YAP (yttrium monoaluminate) was studied in BEEF-vdW, where its mean atomic volume equals 10.5 Å^3/atom. When YAlO3 (P63/mmc) is measured, the volume is 12.34 Å³/atom (diffraction).
CsZn4P3 (P4/mmm) (-1.2% uniaxial strain along [001]) was studied in PBEsol, where its mean atomic volume equals 20.6 Å^3/atom. In experiments on unstrained CsZn4P3 (P4/mmm), the volume is 21.56 Å³/atom (200 K, diffraction).
Within MACE-MPA-0 (machine-learned potential), zinc silicon nitride (ZnSiN₂) (#156) is found to have a mean atomic volume of 10.9 Å^3/atom.
Within HSE06, ordered CdSe₀.₅Te₀.₅ (#156) is found to have a mean atomic volume of 32.1 Å^3/atom.
Ba₂Tl₂O₅ (#46) ((001)-plane biaxial strain: -2.4%) was studied in PBEsol, where its mean atomic volume equals 17.6 Å^3/atom. In the lab, unstrained Ba2Tl2O5 (Pnma) shows a volume of 18.17 Å³/atom (diffraction).
zirconium(IV) sulfide (ZrS₂) (#29) was studied in r2SCAN, where its mean atomic volume equals 20.2 Å^3/atom.
SrCa₃Pb₆Ga₂ (#160) was studied in r2SCAN+SOC, where its mean atomic volume equals 29.8 Å^3/atom.
ordered Mg₀.₅Hg₀.₅Se (#31) was studied in B3PW91, where its mean atomic volume equals 26.0 Å^3/atom.
In₂Al₂N₃Sb (#8) was studied in r2SCAN, where its mean atomic volume equals 17.1 Å^3/atom.
Sc2InGaN4 (R3m) was studied in r2SCAN+D3(BJ), where its mean atomic volume equals 11.1 Å^3/atom.
Ta3Ir5 (Amm2) was studied in r2SCAN, where its mean atomic volume equals 15.4 Å^3/atom.
Within r2SCAN+D3(BJ), ZrPt₂SSe₅ (#156) (+2.25% [0001] uniaxial strain) is found to have a mean atomic volume of 22.3 Å^3/atom.
LiHgI₃ (#12) was studied in LDA, where its mean atomic volume equals 33.8 Å^3/atom.
Within r2SCAN+D3(BJ), LaPt₄Zn (#216) is found to have a mean atomic volume of 18.1 Å^3/atom.
Within PBEsol, Ti₃In (#123) is found to have a mean atomic volume of 17.6 Å^3/atom.
V5Ni (P2/m) (+0.5% biaxial strain in the (001) plane) was studied in r2SCAN+rVV10, where its mean atomic volume equals 12.7 Å^3/atom.
Y₃Sc₂Al₂N₇ (#166) was studied in PET-MAD-S 1.6 (machine-learned potential), where its mean atomic volume equals 11.8 Å^3/atom.
MgPb₃S₄ (#156) was studied in PET-OMat-S (machine-learned potential), where its mean atomic volume equals 31.9 Å^3/atom.
NaLi3Be2S4 (Cm) (at 2 GPa) was studied in HSE06, where its mean atomic volume equals 15.0 Å^3/atom.
Within optB88-vdW, zinc telluride (ZnTe) (#216) is found to have a mean atomic volume of 29.1 Å^3/atom. Experimentally, it has a volume of 28.08 Å³/atom (diffraction).
LiO₂Cl (#63) was studied in r2SCAN+D3(BJ), where its mean atomic volume equals 13.5 Å^3/atom. In experiments on LiO2Cl (P42/ncm), the volume is 14.35 Å³/atom (293 K, diffraction).
Within HSE06, Ca₄N₂BrI (#166) is found to have a mean atomic volume of 21.6 Å^3/atom.
Within HISS, NiWSe₄ (#13) is found to have a mean atomic volume of 18.6 Å^3/atom.
Within PBEsol, Lu₂ZrO₅ (#15) is found to have a mean atomic volume of 13.5 Å^3/atom.